Simulation summary

formula & space group & system & method & remark & result & experiment \\
\hline
tetragonal YScGaN$_{3}$ & I4mm, No. 107 & - & PBEsol0 & - & calculated smallest direct gap 2.068 eV & - \\
rhombohedral Zn$_{8}$Se$_{7}$Te & R3m, No. 160 & - & PET-OMat-S (machine-learned potential) & - & mean atomic volume 24.3 Å³ per atom & - \\
monoclinic AuSbV$_{2}$O$_{7}$ & C2, No. 5 & - & PBEsol & - & a-axis lattice constant 7.351 angstrom; b 8.723 angstrom; lattice parameter c 5.204 angstrom; ρ$_{calc}$ 5.439 g/cm^3; mean nearest-neighbor separation 1.765 angstrom; β (conventional cell) 103.0 degrees & - \\
tetragonal zirconium oxide & - & +3.38% shear deformation between [110] and [001] & GW (G0W0@LDA) & - & calculated smallest direct gap 5.908 eV & ZrO2 (tetragonal, P42/nmc): smallest direct gap = 5.87 eV (film, nanostructure, 5 nm layers in Al2O3 nanolaminate, Al2O3 absorption subtracted, optical transmission and reflection) \\
CaH2O2 & - & sheet & HSE06 & - & E$_{vac}$ − E$_{CBM}$ 1.03 eV & - \\
cubic copper dioxide & Fd-3m, No. 227 & +2% biaxial strain parallel to (001) & PBEsol & - & magnetic moment 0.00 Bohr magnetons per atom & - \\
MgSiN2 & P3m1 & - & PBE+D3(BJ) & - & mean atomic volume 11.0 Å³ per atom & - \\
hcp titanium & - & -2.4% equibiaxial strain in (0001), other strain components zero & EAM (force field) & - & strain energy E$_{s}$ 16.28 meV/atom; average in-plane stress (tensile positive) -6.593 GPa & - \\
trigonal NaLiIn$_{2}$Te$_{2}$ & P-3m1, No. 164 & - & PET-OMat-S (machine-learned potential) & without LO-TO splitting & top zone-centre optical mode 203 cm^-1 & - \\
hexagonal close-packed palladium & - & - & GFN1-xTB (tight binding) & without LO-TO splitting & top zone-centre optical mode 182 cm^-1 & - \\
ZrSiO4 & C2 & - & rigid-ion Morse (force field) & - & mean atomic volume 24.4 Å³ per atom & ZrSiO4 (I41/amd): volume = 10.90 Å³/atom (diffraction) \\
tetragonal stannous oxide & - & +2.4% equibiaxial strain in (001), other strain components zero & rev-vdW-DF2 & - & strain energy E$_{s}$ 9.902 meV/atom; average in-plane stress (tensile positive) 3.782 GPa & - \\